Computed values

MgHgTe2 (P-4m2, No. 115), (001) biaxial strain, ε = -0.5% by vdW-DF3-opt1 => lowest optical phonon at the zone centre (negative if imaginary) 25.17 cm⁻¹
LiTlInNbTe4 (I222, No. 23) by r2SCAN meta-GGA (remark: doubtful) => hole mass (harmonic mean over directions) 0.678 m_e
Cd3HgZn2Te3Se3 (Cm, No. 8) by PET-OMat-S (machine-learned potential) => shear modulus (Hill average) 16.59 GPa, Young's modulus (Hill average) 43.84 GPa, highest zone-centre vibration of the computed cell 192.9 cm⁻¹, energy of mixing from Cd3HgZn2Te6 and Cd3HgZn2Se6 in the Cm structure 8.589 meV/atom, Poisson's ratio (Hill average) 0.322, longitudinal speed of sound in a polycrystal 3.305 km/s
Cu2P (Fm-3m, No. 225) by r2SCAN meta-GGA => density of states within about 0.2 eV of the Fermi level 0.384 states/eV per atom, mean Fermi velocity 7.931 10⁵ m/s, shear modulus (Hill average) 49.14 GPa, Young's modulus (Hill average) 130.9 GPa, elastic constant C11 182.4 GPa, elastic constant C12 103.5 GPa
BaCd2C3N6 (C2/m, No. 12) by r2SCAN meta-GGA => hole mass (harmonic mean over directions) 0.973 m_e, energy of mixing from CdCN2 and BaCN2 in the R-3m structure 12.55 meV/atom
MoPt5 (Cmmm, No. 65), with the lattice vectors of FePt5 by HSE06 hybrid DFT => lowest optical phonon at the zone centre (negative if imaginary) 95.75 cm⁻¹
BaSrSe2O6 (R-3, No. 148) by r2SCAN+D4 => hole mass (harmonic mean over directions) 2.177 m_e
LaZr2Ir2 (I4/mmm, No. 139), P = 3 GPa by DFT (PBEsol) (remark: without LO-TO splitting) => highest zone-center phonon frequency 239 cm⁻¹
CsRbH4N2 (Pm) by r2SCAN meta-GGA => lattice constant a 5.001 Å, lattice constant b 4.100 Å, lattice constant c 6.576 Å, density 3.124 g/cm³, mean distance to the nearest neighbour 1.515 Å, β of the conventional cell 99.18 °
HfIn2 (P4/mmm) by PET-MAD-S 1.6 (machine-learned potential) => formation energy -0.2 eV per atom
Sr2NiI6 (C2/m) by PET-OMat-S (machine-learned potential) (remark: doubtful: it includes the strain energy of another functional's geometry) => formation energy -1.2 eV per atom
Sc3PdAg2 (P4/mmm, No. 123) by DFT (PBEsol) => density of states within about 0.2 eV of the Fermi level 0.827 states/eV per atom, shear modulus (Hill average) 32.72 GPa, Young's modulus (Hill average) 88.64 GPa, elastic constant C11 129.4 GPa, elastic constant C12 90.35 GPa, elastic constant C13 87.28 GPa
FeTe (P63/mmc), on the lattice of PdTe by DFT (PBEsol) => net magnetic moment 1.2 μB per atom
ScGaN2 (P1) by PET-OMAD-S (machine-learned potential) => energy of mixing from GaN and ScN in the F-43m structure 52.46 meV/atom
InGaB2N4 (Amm2, No. 38), +1.2% [010] uniaxial strain by WC => computed band gap 1.8 eV
Al4Sb3As (Pm-3m, No. 221) by PET-OMat-S (machine-learned potential) => formation energy 0.0 eV per atom
La4Rh4PbSi3 (I4mm, No. 107) by r2SCAN+SOC => formation energy -0.9 eV per atom
RbCu3S2 (C2/m, No. 12) by HSE06 hybrid DFT => computed band gap 1.5 eV
Ca2InNi2 (Immm, No. 71) by DFT (PBEsol) => lowest optical phonon at the zone centre (negative if imaginary) 100.2 cm⁻¹
Ti3VC2As2 (P3m1, No. 156) by r2SCAN meta-GGA => formation energy -1.0 eV per atom
marcasite-type RuSb2 (Pnnm, No. 58) by r2SCAN meta-GGA => shear modulus (Hill average) 88.41 GPa, Young's modulus (Hill average) 215.2 GPa, Poisson's ratio (Hill average) 0.217, longitudinal speed of sound in a polycrystal 5.250 km/s, transverse speed of sound in a polycrystal 3.156 km/s, elastic Debye temperature 373.8 K [measured: Debye temperature = 359 K (single crystal, calorimetric, specific heat)]
BaAu2Al3 (P6/mmm, No. 191) by PET-OMAD-S (machine-learned potential) (remark: without LO-TO splitting) => highest zone-center phonon frequency 291 cm⁻¹
Sn2GeSi (P3m1, No. 156), (11-20) biaxial strain, ε = +0.75% by HSE12s => computed band gap 0.0 eV
delafossite PdCoO2, under +1.2% shear between [11-20] and [0001] by revTPSS => density of states within about 0.2 eV of the Fermi level 0.156 states/eV per atom, mean Fermi velocity 5.404 10⁵ m/s